First-principles data

Ga₈Ag₂Rh in No. 12; DFT (r2SCAN); formation energy per atom -0.1 eV atom⁻¹
Sn₂PaK₃Te₆ in No. 12; r2SCAN+rVV10; formation energy per atom -0.9 eV atom⁻¹
VCr2Co5 in I4/mmm; DFT (r2SCAN); formation energy per atom 0.1 eV atom⁻¹
C15H13N5O2 in Pc; r2SCAN+rVV10; formation energy per atom -0.1 eV atom⁻¹
C2H6O2 in P212121; r2SCAN+rVV10; formation energy per atom -0.5 eV atom⁻¹
beta-AlK₃F₆ in No. 87; DFT (r2SCAN); formation energy per atom -3.4 eV atom⁻¹ [experiment: AlK3F6 (I41/a): formation enthalpy = -3330 kJ/mol (298 K, thermochemical tables)]
YEr₂Cs₃S₆ in No. 12; r2SCAN+rVV10; formation energy per atom -2.2 eV atom⁻¹
NiCuGeS₄ in No. 74; DFT (r2SCAN); formation energy per atom -0.4 eV atom⁻¹
Zn₄CuFe in No. 65; DFT (r2SCAN); formation energy per atom 0.0 eV atom⁻¹
FeTl₄Cl₆ in No. 9; r2SCAN+U+rVV10; formation energy per atom -1.1 eV atom⁻¹
CuCmO₂ in No. 166; DFT (r2SCAN); formation energy per atom -2.3 eV atom⁻¹
Ga₄Ru₅Mn in No. 123; DFT (r2SCAN); formation energy per atom -0.3 eV atom⁻¹
ZnPd₂Si in No. 63; DFT (r2SCAN); formation energy per atom -0.5 eV atom⁻¹
AgNiP4O12 in C2/c; r2SCAN+U; formation energy per atom -2.1 eV atom⁻¹
RuAcGeN in No. 129; DFT (r2SCAN); formation energy per atom -0.9 eV atom⁻¹
Sn₂AuCo in No. 164; DFT (r2SCAN); formation energy per atom 0.0 eV atom⁻¹
CuBi₂AgSe₄ in No. 31; r2SCAN+rVV10; formation energy per atom -0.2 eV atom⁻¹
Mg2Co2In in Immm; DFT (r2SCAN); formation energy per atom 0.1 eV atom⁻¹
MnK₂Si₃O₈ in No. 1; r2SCAN+U; formation energy per atom -2.8 eV atom⁻¹
UGa₂NaI₈ in No. 10; r2SCAN+U; formation energy per atom -0.8 eV atom⁻¹
Hf in P6/mmm; DFT (r2SCAN); formation energy per atom 0.0 eV atom⁻¹
LiB2N2H11 in P21/c; r2SCAN+rVV10; formation energy per atom -0.4 eV atom⁻¹
SnZrMn₂O₆ in No. 146; r2SCAN+U; formation energy per atom -2.5 eV atom⁻¹
Fr₂SiB₄O₉ in No. 5; DFT (r2SCAN); formation energy per atom -2.6 eV atom⁻¹